DFT results

Crystal, Symmetry, System, Method, Remark, Result, experimental value
ordered Mg₀.₇₅Hg₀.₂₅Se, "Cmmm, no. 65", -, SevenNet-l3i5 (machine-learned potential), -, lowest q = 0 optical phonon frequency ν_opt (minus sign if imaginary) 40.79 cm^-1, -
Ti₂Pt₂GeC, "R3m, no. 160", -, PBEsol, -, lowest q = 0 optical phonon frequency ν_opt (minus sign if imaginary) 60.40 cm^-1, -
KLiPdCl6, P312, -1.6% biaxial strain in the (11-20) plane, PBEsol, -, lowest q = 0 optical phonon frequency ν_opt (minus sign if imaginary) 36.12 cm^-1; average electronic part of the relative permittivity 3.644; directionally averaged long-wavelength refractive index 1.909, -
4H-silicon carbide, -, "(101̄0) biaxial strain, ε = +0.5%", PBEsol, -, "lowest q = 0 optical phonon frequency ν_opt (minus sign if imaginary) 187.6 cm^-1; average κ_L at room temperature 384.0 W m-1 K-1; κ_L perpendicular to c at room temperature 410.8 W m-1 K-1; c-axis phonon thermal conductivity κ_ph at room temperature 330.3 W m-1 K-1; mean phonon thermal conductivity κ_ph at room temperature, excluding phonon-isotope scattering 430.8 W m-1 K-1", "SiC (4H, P63mc): thermal conductivity = 4.8 W/(cm K), or 480 W/(m K) (single crystal, 5e+15 carriers per cm³, in the basal plane, 298 K, n-type, steady-state temperature difference); unstrained SiC (4H, P63mc): thermal conductivity = 4.9 W/(cm K) (298 K, high purity), thermal conductivity = 345 W/(m K) (single crystal, along c, 300 K, semi-insulating)"
ordered Ga₀.₅Al₀.₅N, "R3m, no. 160", "(101̄0) biaxial strain, ε = -1%", PBEsol, -, lowest q = 0 optical phonon frequency ν_opt (minus sign if imaginary) 111.1 cm^-1; average electronic part of the relative permittivity 5.182; directionally averaged long-wavelength refractive index 2.276, "Ga0.5Al0.5N (alloy, P63mc): electronic permittivity = 4.4 (film, in the basal plane, infrared ellipsometry)"
CuHgGaTe₃, "Cm, no. 8", -, PBEsol, -, "lowest q = 0 optical phonon frequency ν_opt (minus sign if imaginary) 30.03 cm^-1; average κ_L at room temperature 2.953 W m-1 K-1; mean phonon thermal conductivity κ_ph at room temperature, excluding phonon-isotope scattering 2.974 W m-1 K-1", -
beryllium oxide (BeO), "Pm3̄n, no. 223", at 15 GPa, PET-OMat-S (machine-learned potential), -, "lowest q = 0 optical phonon frequency ν_opt (minus sign if imaginary) 317.6 cm^-1; average κ_L at room temperature 71.98 W m-1 K-1; mean phonon thermal conductivity κ_ph at room temperature, excluding phonon-isotope scattering 72.20 W m-1 K-1", "BeO (P63mc) at ambient pressure: thermal conductivity = 2.2 W/(cm K) (ceramic, 99.5% BeO)"
RaMgPH, "P3m1, no. 156", "(0001) biaxial strain, ε = -0.5%", rVV10+SOC, -, lowest q = 0 optical phonon frequency ν_opt (minus sign if imaginary) 117.7 cm^-1, -
ordered InP₀.₇₅Sb₀.₂₅, "Pmm2, no. 25", -, LDA, -, lowest q = 0 optical phonon frequency ν_opt (minus sign if imaginary) 43.31 cm^-1, -
Ti₂TaW₃, "P3m1, no. 156", -, PBEsol, -, lowest q = 0 optical phonon frequency ν_opt (minus sign if imaginary) 123.1 cm^-1; phonon-limited in-plane resistivity ρ_ab at room temperature 18.68 μΩ cm; c-axis resistivity due to electron-phonon scattering at room temperature 17.18 μΩ cm; dimensionless electron–phonon coupling λ_el-ph 0.447; conduction-electron mean free path at room temperature 4.884 nm, -
MgAg₂SnS₄, "P4̄2m, no. 111", -, SevenNet-l3i5 (machine-learned potential), -, lowest q = 0 optical phonon frequency ν_opt (minus sign if imaginary) 34.53 cm^-1, -
Mn₇S₃Te₄, "Imm2, no. 44", -, PBEsol, not the ground state, lowest q = 0 optical phonon frequency ν_opt (minus sign if imaginary) 26.19 cm^-1, -
ZnGa₄As₄S, "R3m, no. 160", -, PET-OMAD-S (machine-learned potential), -, "lowest q = 0 optical phonon frequency ν_opt (minus sign if imaginary) 40.78 cm^-1; average κ_L at room temperature 17.72 W m-1 K-1; κ_L perpendicular to c at room temperature 19.09 W m-1 K-1; c-axis phonon thermal conductivity κ_ph at room temperature 14.97 W m-1 K-1; mean phonon thermal conductivity κ_ph at room temperature, excluding phonon-isotope scattering 18.02 W m-1 K-1", -
TiV₃, "Fm3̄m, no. 225", -, PBEsol, -, lowest q = 0 optical phonon frequency ν_opt (minus sign if imaginary) 99.42 cm^-1, -
HgAsAlSeTe₃, "P1, no. 1", -, HSE06, -, lowest q = 0 optical phonon frequency ν_opt (minus sign if imaginary) 31.65 cm^-1, -
MnSn, "P2₁3, no. 198", -, r2SCAN, -, lowest q = 0 optical phonon frequency ν_opt (minus sign if imaginary) 50.27 cm^-1, -